Computed values

Q: What does r²SCAN give for Ti6Sn2C (P-3m1)?
A: The mean ε2 over 800–2500 nm (interband only, no Drude term) is 40.

Q: What does r2SCAN+rVV10 give for tristrontium diantimonide (Sr3Sb2) (P-3m1)?
A: The K_0 is 32 GPa.

Q: What does r2SCAN+U give for BaLaMnSnO6 (Cm)?
A: The average spin moment per Mn atom including induced moments is 4 Bohr magnetons.

Q: What does r2SCAN+U give for CsCr2SnO8 (C2/m)?
A: The mean atomic volume is 17.5 Å³/atom.

Task: estimate the r2SCAN+rVV10 result for Zn3InAlSe6 (R3).
Answer: K/μ 1.94, longitudinal sound velocity 3.98 km/s, transverse speed of sound 2.20 km/s, mean sound velocity v_m 2.45 km/s, T_D 252 K and minimum lattice contribution to the thermal conductivity 0.56 W/(m·K)

Task: estimate the r2SCAN shifted to the HSE06 gap+SOC result for ordered Cs2Mg0.5Cd0.5Pb (C2/m).
Answer: refractive index at 589 nm nearly parallel to a* 2.89, principal index of refraction at λ = 589 nm with vibration direction 9° from c 3.12 and real part of the refractive index for E ∥ b at 589 nm 2.44

Task: estimate the r2SCAN+rVV10 result for CuAuIn2Se4 (I-42m).
Answer: interband part of Im ε(ω) at a photon energy of 0.5 eV 4.6, interband part of Im ε(ω) at a photon energy of 0.75 eV 4.1, interband part of Im ε(ω) at a photon energy of 1 eV 3.9, interband part of Im ε(ω) at a photon energy of 1.25 eV 4.5, interband part of Im ε(ω) at a photon energy of 1.5 eV 6.0 and interband part of Im ε(ω) at a photon energy of 2 eV 5.3

Task: estimate the r2SCAN+rVV10 result for H6Si2O (P212121).
Answer: ⟨q_Bader⟩(H) -0.69 e, ⟨q_Bader⟩(Si) 2.93 e and ⟨q_Bader⟩(O) -1.70 e

Task: estimate the r²SCAN result for Zr2Ti2Co (C2/m).
Answer: net magnetic moment μ 0.00 μB/atom

Q: What does r²SCAN give for Ti4CuC2S (P-6m2)?
A: The λ_dip (reflectance) is 510 nm and the minimum reflectance of the dip is 43 %.

Task: estimate the r²SCAN result for Cs4U2V2O13 (Pmmn).
Answer: K/μ 1.83, longitudinal sound velocity 3.33 km/s, transverse speed of sound 1.87 km/s, mean sound velocity v_m 2.08 km/s, T_D 230 K and minimum lattice contribution to the thermal conductivity 0.54 W/(m·K)

Task: estimate the r2SCAN+rVV10 shifted to the HSE06 gap result for C13H19N3O5 (P21).
Answer: photon energy at which the direct absorption coefficient reaches 1 μm⁻¹ 4.20 eV, calculated absorption onset relative to the band gap 0.03 eV, photon energy at which the direct absorption coefficient reaches 10 μm⁻¹ 4.22 eV, absorption coefficient at 589 nm from direct transitions 0.00 per μm and photovoltaic efficiency limit of a 0.5 μm film from direct optical transitions 0.0 %

Q: What does r2SCAN+rVV10 give for BiAlS (C2/m)?
A: The elastic constant C11 is 46.0 GPa, the elastic constant C12 is 0.1 GPa, the elastic constant C13 is 17.2 GPa, the elastic constant C22 is 111 GPa, the elastic constant C23 is 1.4 GPa and the elastic constant C33 is 26.5 GPa.

Task: estimate the r²SCAN result for Nd2Mo4O15 (P-1).
Answer: mean atomic volume 15.4 Å³/atom
When it is measured, the volume is 15.33 Å³/atom (293 K, diffraction).

Task: estimate the r2SCAN+rVV10 result for SnBrCl (Pnma).
Answer: elastic constant C44 16.3 GPa, elastic constant C55 12.7 GPa and elastic constant C66 10.2 GPa

Q: What does r²SCAN give for Zr2CuSb3 (P-4m2)?
A: The interband part of Im ε(ω) at a photon energy of 3 eV is 15 and the interband part of Im ε(ω) at a photon energy of 5 eV is 12.